Simulation summary

Ni2Mn (I41/amd) / r²SCAN / theoretical VBM–CBM gap: 0.00 eV
TcSn7InAg15Se8S16 (P1) / HSE / theoretical VBM–CBM gap: 0.94 eV
Cd2HgTe3 (Cc) / G0W0 with spin-orbit coupling / theoretical VBM–CBM gap: 0.78 eV
Sn7Pt5Ir2Ta6 (P1) / r²SCAN / theoretical VBM–CBM gap: 1.21 eV
Pd2RuSc6 (P-62m) / r²SCAN / theoretical VBM–CBM gap: 0.00 eV
Si5As6O25 (P-1) / DD-r²SCANH with spin-orbit coupling / theoretical VBM–CBM gap: 6.99 eV
AlPt5Ta (P4/mmm) / r²SCAN / theoretical VBM–CBM gap: 0.00 eV
TlDy15O25 (P1) / HSEsol (remark: 4f levels left out) / theoretical VBM–CBM gap: 4.22 eV
AuAgLi2O2 (Fmmm) / HSEsol / theoretical VBM–CBM gap: 2.31 eV
Sn8PdZn15O32 (C2/m) / HSEsol / theoretical VBM–CBM gap: 1.54 eV
Mo8IrSc7O32 (C2/m) / HSE / theoretical VBM–CBM gap: 1.68 eV
LaMnO3 (Pnma) / HSE / theoretical VBM–CBM gap: 2.69 eV; vs experimental value: band gap 1.1 eV (perovskite, optical measurements)
Ca15Sn16OsO48 (R3) / B3LYP / theoretical VBM–CBM gap: 1.93 eV
TiMgN2 (R-3m) / DD-r²SCANH / theoretical VBM–CBM gap: 1.24 eV
Al18Zn7Mo9MgGe (P1) / OFR2 / theoretical VBM–CBM gap: 0.00 eV
Ge2OS (R-3) / HSE / theoretical VBM–CBM gap: 1.02 eV
IrTi2O6 (P42/mnm) / r²SCANh / theoretical VBM–CBM gap: 0.86 eV
SnS (P21/m) / HSE06+D3 / theoretical VBM–CBM gap: 0.32 eV; vs experimental value: SnS (orthorhombic, Pnma): band gap 1.1 eV (approximate)
Zr5N6 (C2/m) / HSE / theoretical VBM–CBM gap: 0.00 eV
Cr2B9P13 (Amm2) / HSE / theoretical VBM–CBM gap: 0.53 eV
Al2HgLi2S5 (C2), start: r²SCAN / GW (G0W0 from r²SCAN) / theoretical VBM–CBM gap: 3.96 eV
Be12GeSi8B3C9N3 (P63cm) / HSE / theoretical VBM–CBM gap: 1.47 eV
In2MnCa2As2Te2 (P63/mmc) / HSE / theoretical VBM–CBM gap: 1.13 eV
InCu2La (Fm-3m) / GGA-PBEsol / theoretical VBM–CBM gap: 0.00 eV
Ba2Cu (P63/mmc) / r²SCAN+rVV10 / theoretical VBM–CBM gap: 0.00 eV
Al3Sr3Ge2SbO14 (P321) / HSE / theoretical VBM–CBM gap: 5.47 eV
RbF (P63/mmc) / DD-r²SCANH with spin-orbit coupling / theoretical VBM–CBM gap: 11.12 eV; vs experimental value: RbF (rock salt, Fm-3m): band gap 10.3 eV (mostly low-temperature values)
Ir4Pt2PbLiNaB7N7Te12 (P3) / r²SCAN+rVV10 / theoretical VBM–CBM gap: 0.19 eV
AlCoO3 (R3c) / HSE / theoretical VBM–CBM gap: 3.89 eV
Al2CaON2 (Cmc21) / HSE / theoretical VBM–CBM gap: 4.35 eV
AuSb16F47 (P1) / HSE / theoretical VBM–CBM gap: 3.46 eV
LiLa2CuO2Se2 (P-4m2) / HSE / theoretical VBM–CBM gap: 3.06 eV